Simulation summary

crystal  space group  case  theory  remark  result  lab value
CdMnSe2  Cm  +2.25% uniaxial strain along [001], other dimensions held  PBEsol  -  highest spin magnetic moment among all atomic sites 4.167 μ_B; elastic strain energy 2.921 meV atom⁻¹; uniaxial stress (+ tensile, − compressive) 1.660 GPa  -
Ca2H3NO6  P-62m  -  PBEsol  without LO-TO splitting  highest Γ-point phonon frequency 3706 cm⁻¹  -
SbScSeTe2  -  atomically thin sheet  r2SCAN  doubtful  electron affinity χ 3.45 eV  -
ZrMoN2  P-6m2  at 2.5 GPa  PBEsol  -  (V − V0)/V0 -0.803 %  -
CaCu5-type LaNi5  -  -0.5% biaxial strain in the (0001) plane  r2SCAN  -  net magnetic moment μ 0.27 μB per atom  -
zinc-blende BeSe  -  -2% uniaxial strain along [110]  PBEsol  -  mean atomic volume 16.7 Å3/atom  -
InAl2P2As  P3m1  -  LDA  -  hole conductivity effective mass (directional harmonic mean) 0.220 m0; GH 40.30 GPa; Hill-averaged Young's modulus 102.9 GPa; elastic constant C11 137.2 GPa; elastic constant C12 49.05 GPa  -
BaPbTiSnO6  P42/mmc  -  TPSS  doubtful  hole conductivity effective mass (directional harmonic mean) 0.963 m0  -
CuCdSn2O6  R3  at 10 GPa  PBEsol  -  mean atomic volume 11.4 Å3/atom  -
Mn  P4132  -  PBEsol  -  mean atomic volume 10.5 Å3/atom  Mn (I-43m): volume = 12.21 Å³/atom (298 K, diffraction)
Y2Ge2O5  P-3m1  -  rVV10  -  density 4.934 g/cm³; average distance from each atom to its closest neighbor 2.317 Å; a 3.499 Å; unit-cell parameter c 12.79 Å; mean distance between the yttrium site and the 3 closest atoms 2.161 Å  -
YbSi  Cmcm  -  r2SCAN  without LO-TO splitting  highest Γ-point phonon frequency 392 cm⁻¹  -
Ga3NSb2  Imm2  -  PBE  -  lowest zone-center optical phonon frequency (negative if imaginary) 49.76 cm⁻¹  -
RuPt  R-3m  -  r2SCAN  -  mean atomic volume 14.4 Å3/atom  -
WVS4  P-6m2  -2% biaxial strain in the (0001) plane  SCAN  -  net magnetic moment μ 0.16 μB per atom  -
HfZrN2  P4/mmm  P4/mmm order with 67% unlike pairs  PET-OMat-S (machine-learned potential)  -  configurational energy (P4mm ordering taken as zero) 5.274 meV atom⁻¹  -
CuSbTe2  R-3m  -  PW91  -  near-Fermi-level density of states (DOS, window half-width ≈ 0.2 eV) 0.342 states/eV per atom  -
V2NbTa2C5  Immm  +2.4% uniaxial strain along [010], other dimensions held  PBE  -  average distance from each atom to its closest neighbor 2.170 Å; shortest V–neighbor distance in the first coordination shell 2.149 Å; d_max from V to its first coordination shell 2.245 Å  -
PdNiGe2  Pmn21  +3.6% shear strain between [100] and [001]  PBEsol  -  average distance from each atom to its closest neighbor 2.398 Å; shortest Pd–neighbor distance in the first coordination shell 2.398 Å; d_max from Pd to its first coordination shell 2.919 Å  -
thortveitite-type Mg2As2O7  C2/m  -  PET-OMat-S (machine-learned potential)  -  mean atomic volume 12.3 Å3/atom  volume = 11.77 Å³/atom (diffraction)
HfSi3C3Sn  R3m  -  vdW-DF-cx  -  theoretical E_gap 0.00 eV  -
Li2FeVF7  Imm2  -  r2SCAN  -  net magnetic moment μ 0.18 μB per atom  -
ordered Sn0.25Si0.75  P3m1  +3.6% uniaxial strain along [1-100]  HSE06  -  theoretical smallest direct gap 0.239 eV  -
Zn5MnSe2Te4  Cm  -  PBE  -  mean atomic volume 27.8 Å3/atom  -
Ba2Fe4P3Br3  Amm2  +3% uniaxial strain along [100]  PET-OMat-S (machine-learned potential)  -  mean atomic volume 23.9 Å3/atom  -
BaCaHf2O6  P4/mmm  -  PBEsol  -  mean atomic volume 13.9 Å3/atom  -
palmierite-type Sr3P2O8  -  -  r2SCAN  -  effective mass of electrons 0.46 m0  -
HfSnSe4  P4/mmm  on the lattice of HfVSe4  PBE+rVV10L  -  near-Fermi-level density of states (DOS, window half-width ≈ 0.2 eV) 0.446 states/eV per atom  -
1T-TiTe2  P-3m1  -  PBE+D3(BJ)  -  mean atomic volume 25.1 Å3/atom  volume = 26.76 Å³/atom (diffraction)
ordered AlP0.5As0.25Sb0.25  Cm  on the lattice of Ga4P2AsSb  LDA  -  hole conductivity effective mass (directional harmonic mean) 0.261 m0  -
ordered ZnGe0.5Si0.5N2  P21  +4.5% biaxial strain in the (100) plane  PBE+D3  -  theoretical E_gap 2.01 eV  -
AlSn  P-6m2  -4.5% uniaxial strain along [0001], other dimensions held  LDA  -  near-Fermi-level density of states (DOS, window half-width ≈ 0.2 eV) 0.352 states/eV per atom; uniaxial stress (+ tensile, − compressive) -6.584 GPa  -